- rocksalt ZrN: PBE (remark: without LO-TO splitting) highest zone-center phonon frequency 477 cm⁻¹
- fluorite CdF2 [Fm-3m], on the lattice of CaF2: rev-vdW-DF2 (remark: without LO-TO splitting) highest zone-center phonon frequency 277 cm⁻¹ [experiment: unstrained CdF2 (Fm-3m): highest zone-centre phonon 315 cm⁻¹ (300 K, Raman scattering)]
- cubic Mg2OsH6 [Fm-3m, no. 225], +1.5% equibiaxial strain in (111): PBEsol (remark: without LO-TO splitting) highest zone-center phonon frequency 2083 cm⁻¹
- orthorhombic Ba2SrZr3O9 [Cmmm, no. 65]: SevenNet-0 (machine-learned potential) (remark: without LO-TO splitting) highest zone-center phonon frequency 768 cm⁻¹
- hexagonal Ti2SeS [P-6m2, no. 187]: PET-OMat-S (machine-learned potential) (remark: without LO-TO splitting) highest zone-center phonon frequency 328 cm⁻¹
- rhombohedral CdZnS2 [R3m, no. 160], using the CdZnSe2 cell parameters: PET-OMat-S (machine-learned potential) (remark: without LO-TO splitting) highest zone-center phonon frequency 252 cm⁻¹
- hexagonal Mo3InSe3 [P6_3/m, no. 176], using the Mo3InTe3 cell parameters: PET-OMAD-S (machine-learned potential) (remark: without LO-TO splitting) highest zone-center phonon frequency 279 cm⁻¹
- B4N3P [Pmm2]: PBE+D3(BJ) (remark: without LO-TO splitting) highest zone-center phonon frequency 1531 cm⁻¹
- 3C-SiC [F-43m], +2% biaxial strain in the (001) plane: Tersoff (force field) (remark: without LO-TO splitting) highest zone-center phonon frequency 962 cm⁻¹ [experiment: unstrained SiC (3C (zinc blende), F-43m): highest zone-centre phonon 797.5 cm⁻¹ (292 K, FTIR reflectance)]
- tetragonal perovskite KNbO3, -2.4% equibiaxial strain in (001): PBE (remark: without LO-TO splitting) highest zone-center phonon frequency 810 cm⁻¹ [experiment: unstrained KNbO3 (orthorhombic perovskite, Amm2): highest zone-centre phonon 601 cm⁻¹ (ceramic, Raman)]
- rhombohedral LaAlH6 [R-3m, no. 166], +0.5% equibiaxial strain in (0001): MACE-MPA-0+D3(BJ) (machine-learned potential) (remark: without LO-TO splitting) highest zone-center phonon frequency 1646 cm⁻¹
- MgCdGe2O4 [R3m]: PET-OMat-S (machine-learned potential) (remark: without LO-TO splitting) highest zone-center phonon frequency 525 cm⁻¹
- Sr2NdIn [Fm-3m]: PET-OMat-S (machine-learned potential) (remark: without LO-TO splitting) highest zone-center phonon frequency 103 cm⁻¹
- tetragonal InTe [I4/mcm, no. 140], -0.75% axial strain in the [110] direction: PET-OMAD-S (machine-learned potential) (remark: without LO-TO splitting) highest zone-center phonon frequency 182 cm⁻¹
- LiNbO3-type MgTiO3: MACE-MPA-0 (machine-learned potential) (remark: without LO-TO splitting) highest zone-center phonon frequency 787 cm⁻¹ [experiment: MgTiO3 (R-3): highest zone-centre phonon 714 cm⁻¹ (powder, 293 K, Raman spectroscopy)]
- tetragonal MgNbC2 [P4/mmm, no. 123]: PBEsol (remark: without LO-TO splitting) highest zone-center phonon frequency 594 cm⁻¹